DFT results

| Crystal | Space group | System | observed | Method | Remark | Result |
|---|---|---|---|---|---|---|
| ordered Hf<sub>0.5</sub>Zr<sub>1.5</sub>C | #166 | - | - | r2SCAN+rVV10 | - | magnetization M 0.0 μB/atom |
| ErNi2B | P6_222, no. 180 | - | - | r²SCAN | - | density ρ 9.41 g/cm3; E<sub>hull</sub> (compound itself excluded from the hull) 13 meV atom⁻¹; D(E<sub>F</sub>) 0.27 per eV per atom |
| K<sub>3</sub>SbS<sub>3</sub> | #198 | - | - | r²SCAN | - | B<sub>0</sub> 18 GPa |
| ZnGeAsP(110) slab | #24 | - | - | HSE06, as a correction to r2SCAN+rVV10 | about 0.4 eV less on a face of like energy | HSE06 depth of the valence band maximum below the vacuum level 5.43 eV; electron affinity (EA) from the HSE06 hybrid functional 3.76 eV |
| PdPt6Cu | Fm-3m | - | - | r²SCAN | - | density ρ 18.82 g/cm3; E<sub>hull</sub> (compound itself excluded from the hull) 3 meV atom⁻¹; crystal binding energy relative to isolated atoms 5.35 eV per atom; D(E<sub>F</sub>) 1.17 per eV per atom |
| Ruddlesden-Popper Sr2TiO4 | I4/mmm | temperature: 300 | Sr2TiO4 (I4/mmm): thermal conductivity 2.9 W/(m K) (film, 200 nm, along c, 295 K, time-domain thermoreflectance) | r²SCAN | - | maximum directional lattice thermal conductivity at 300 K from the Boltzmann transport equation with r2SCAN 6.57 W/m·K; isotope-pure κ<sub>ph</sub> at T = 300 K, averaged over directions (BTE, r2SCAN) 6.08 W/m·K; r2SCAN BTE 4ph share of heat-carrying phonon scattering at T = 300 K 10.9 %; κ-weighted median phonon MFP (r2SCAN, BTE, 300 K) 11.8 nm; BTE-calculated LTC along the a axis at 300 K using r2SCAN 6.57 W/m·K; r2SCAN lattice thermal conductivity κ<sub>L</sub> in the b direction at 300 K from the phonon Boltzmann equation 6.57 W/m·K |
| stannite Cu2ZnSiTe4 | I-42m | (102) surface, slab: large | - | the study of adsorption in HSE06+D4 (starting from r2SCAN's structures) | at this coverage | HSE06-D4 E<sub>ad</sub> of H -0.55 eV |
| Sc5Si4 | P41212 | - | - | r²SCAN | - | shear modulus G 62 GPa; Young's modulus 154 GPa |